DFT results

| Crystal | Space group | Case | Method | Remark | Result | experimental value |
|---|---|---|---|---|---|---|
| LuBiO4 | No. 15 | S at the O position (3-fold site), 1 out of 16 | r2SCAN | - | ΔE_sub 3.2 eV | - |
| BaPd6Si4 | No. 187 | neutral vacant Si site (8-fold site), supercell size: 33 atoms, reference: pure elements | HSE06 | doubtful: it includes the strain energy of another functional's geometry | E_f 0.9 eV | - |
| Rh3Cu | R-3m | (10-10) surface, 7.7 Å film | vdW-DF-C09 | doubtful: it includes the strain energy of another functional's geometry | surface energy 2.9 J m-2 | - |
| cubic CsK2Sb | - | - | GLLB-SC | - | computed bandgap 2.9 eV | band gap = 1.0 eV (cubic, p-type photocathode) |
| Fe4Ni5 | No. 139 | - | PBEsol | - | electronic DOS in a window of about ±0.2 eV centered on the Fermi energy 1.060 states/eV per atom; spin polarization P close to the Fermi level -68.09 %; isotropic shear modulus μ (Hill approximation) 75.31 GPa; E_Hill 201.9 GPa; c11 320.1 GPa; c12 127.2 GPa | - |
| orthorhombic CoSe2 | No. 58 | (0 1 0) surface plane, 11.4 Å thick layer | HSE06 | doubtful: it includes the strain energy of another functional's geometry | surface energy 0.3 J m-2 | - |
| SrPbZn2O2S2 | No. 156 | two-dimensional crystal, 2-layer-thick film | rev-vdW-DF2 | - | energy of cleavage 2.3 J m-2 | - |
| TeO3 | No. 167 | Si at the Te position, 1 out of 8 | mBJ | - | total magnetic moment per cell 2 Bohr magnetons; largest local spin magnetic moment μ_spin 0.334 Bohr magnetons | - |
| Rh3NiAl6 | P3m1 | (11-20) surface, 8.2 Å film | r2SCAN | - | surface energy 1.7 J m-2 | - |
| BaPdO3 | No. 186 | (10-10) surface plane, 4.9 Å thick layer | HSE06 | - | electron affinity 1.5 eV | - |
| Si3C | No. 63 | - | rev-vdW-DF2 | - | electronic DOS in a window of about ±0.2 eV centered on the Fermi energy 0.101 states/eV per atom | - |
| Nb4AlSnC2 | No. 187 | B at the C position, 1 out of 8 | BEEF-vdW | - | electronic DOS in a window of about ±0.4 eV centered on the Fermi energy 0.474 states/eV per atom | - |
| Ca3N2 | No. 12 | (1 0 0) surface plane, 12.1 Å thick layer | r2SCAN | - | computed smallest direct gap 0.795 eV | bulk Ca3N2 (α, anti-bixbyite, Ia-3): band gap = 1.55 eV |
| RbHgF2Br | P21/m | (110) surface, 15.6 Å film | PBEsol | - | electron affinity 4.3 eV | - |
| Cr2TiO4 | No. 15 | neutral vacant Ti site, 28-atom simulation cell | PBEsol | - | total magnetic moment per cell 0.000 Bohr magnetons; largest local spin magnetic moment μ_spin 2.762 Bohr magnetons | - |
| SrI4 | No. 2 | neutral vacant I site (next to 2 I and 1 Sr), 30-atom simulation cell | mTASK | - | total magnetic moment per cell 1.006 Bohr magnetons; largest local spin magnetic moment μ_spin 0.282 Bohr magnetons | - |
| W3MoGe2Si6 | No. 12 | - | r2SCAN | - | lattice constant a 8.533 angstrom; b lattice parameter 3.238 angstrom; lattice parameter c 12.53 angstrom | - |
| NaNpCO5 | No. 31 | neutral vacant O site (site 1 of 4), 32-atom simulation cell | PBEsol | - | total magnetic moment per cell 8 Bohr magnetons; largest local spin magnetic moment μ_spin 1.516 Bohr magnetons | - |
| orthorhombic LaScO3 | - | P at the O position (4-fold site), 1 out of 24 | r2SCAN | - | ΔE_sub 7.9 eV | - |
| ScTe2 | No. 71 | - | r2SCAN | - | Debye temperature (elastic) 235.8 K | - |
| Ti3Cu4Si2 | No. 189 | (10-10) surface plane, 15.7 Å thick layer | HISS | doubtful: it includes the strain energy of another functional's geometry | surface energy 2.4 J m-2 | - |
| SnS | I4/m | (100) surface, 16.6 Å film | PBEsol | - | ionization energy 5.2 eV | SnS (orthorhombic (GeS-type, Pnma)): ionisation energy = 4.87 eV ((100) face, XPS secondary cut-off) |
| Ca2Rh4AlSi3 | No. 115 | neutral vacant Al site, 40-atom simulation cell | MVS | - | electronic DOS in a window of about ±0.4 eV centered on the Fermi energy 0.396 states/eV per atom | - |
| LiSr2CuO4 | No. 123 | - | mBJ | doubtful | computed maximum bandgap in the neighbourhood of the Fermi energy 1.610 eV | - |